Computed values

| crystal | symmetry | system | functional | result | measured |
|---|---|---|---|---|---|
| SbAsTe3 | R3m | - | rev-vdW-DF2 | magnetic moment 0.00 μ_B/atom | - |
| Sc15VReRu8Pt7(10-11) surface | R3m | - | PBEsol | γ_surf 2.04 J/m² | - |
| AgZnAuSiS4 | I-4 | - | HSE06 | calculated energy band gap 2.39 eV | - |
| MgRuRhIrGeSi | Pnma | - | r2SCAN | K_0 105 GPa | - |
| Cs2Hg3C22 | C2/m | - | r2SCAN | formation enthalpy -0.04 eV atom⁻¹ | - |
| V5S6 | P-31c | - | r2SCAN | K_0 91 GPa | - |
| ordered WGe1.5Si0.5 | P-4m2 | - | r2SCAN | density 11.02 g/cm3; signed distance to the hull of all other phases (positive above) 78 meV atom⁻¹; crystal binding energy relative to isolated atoms 5.37 eV atom⁻¹; D(E_F) 0.11 per eV per atom | - |
| CaLaN3 | Cmcm | - | r2SCAN | magnetic moment 0.00 μ_B/atom | - |
| NaTaSe2 | P6_3/mmc | - | r2SCAN+rVV10 | shear modulus 49 GPa; Young's modulus (Y) 121 GPa | - |
| NaTi5O3(0001) surface | P-3m1 | - | r2SCAN | electron work function 3.92 eV | - |
| La2BiTaO7 | Cmcm | - | r2SCAN+rVV10 | energy of the next band above the CBM at the same k-point, relative to the CBM 1.16 eV; smallest energy separation to the next band among states near the valence band maximum 0.32 eV; minimum eigenvalue of the hole effective-mass tensor 1.20 m0; effective hole mass m_h* along the direction of largest mass 3.42 m0; depth of the highest opposite-spin valence state below the valence band maximum 0.00 eV; vertical energy spacing from the valence band edge to the next band below 0.46 eV | - |
| Zr36Au17C18S | P-6m2 | - | r2SCAN | formation enthalpy -0.79 eV atom⁻¹ | - |
| Rb2HfO2F2 | I4/mmm | - | r2SCAN | formation enthalpy -3.23 eV atom⁻¹ | - |
| NdOsGeSi2(213) surface | I4mm | - | r2SCAN | γ_surf 1.55 J/m² | - |
| Mg3CdS4 | Pmn21 | - | HSE06 | formation enthalpy -1.38 eV atom⁻¹ | - |
| MgSc2Si2O8 | P21/c | - | r2SCAN | volume 11.7 A^3/atom | - |
| NaCa3AlAs2Se2 | P2_1/c | - | an optimally tuned hybrid (PBE-based, with a spin-orbit correction) | calculated smallest vertical gap minus fundamental gap at the optimally tuned hybrid level 0.05 eV | - |
| Bi2Cd3OF10 | Pm | - | DD-r2SCANH with spin-orbit coupling | energy by which the lowest direct gap exceeds the band gap with the DD-r2SCANH functional 0.12 eV | - |
| iron monosilicide (FeSi) | C2/m | - | r2SCAN | density 5.69 g/cm3; signed distance to the hull of all other phases (positive above) 116 meV atom⁻¹; crystal binding energy relative to isolated atoms 4.83 eV atom⁻¹; D(E_F) 0.34 per eV per atom | FeSi (P213): density 6.16 g/cm³ (X-ray) |
| CaHf2B6 | P6/mmm | - | r2SCAN | volume 10.6 A^3/atom | - |
| rock-salt PaAs | - | - | r2SCAN | density 10.52 g/cm3; signed distance to the hull of all other phases (positive above) -166 meV atom⁻¹; crystal binding energy relative to isolated atoms 5.83 eV atom⁻¹; D(E_F) 0.82 per eV per atom | - |
| cadmium silicon diphosphide (CdSiP2) | Pca2_1 | (010) surface plane | r2SCAN+rVV10 | γ_surf 0.85 J/m² | - |
| ordered Hg0.5Cd0.5As2O6 | C2/m | - | r2SCAN+rVV10 | volume 11.2 A^3/atom | - |
| bismuth tungsten oxide (Bi2WO6) | P2/c | - | r2SCAN | formation enthalpy -1.78 eV atom⁻¹ | Bi2WO6 (Pca21): formation enthalpy -1441 kJ/mol, or -1.659 eV/atom (oxide-melt solution calorimetry) |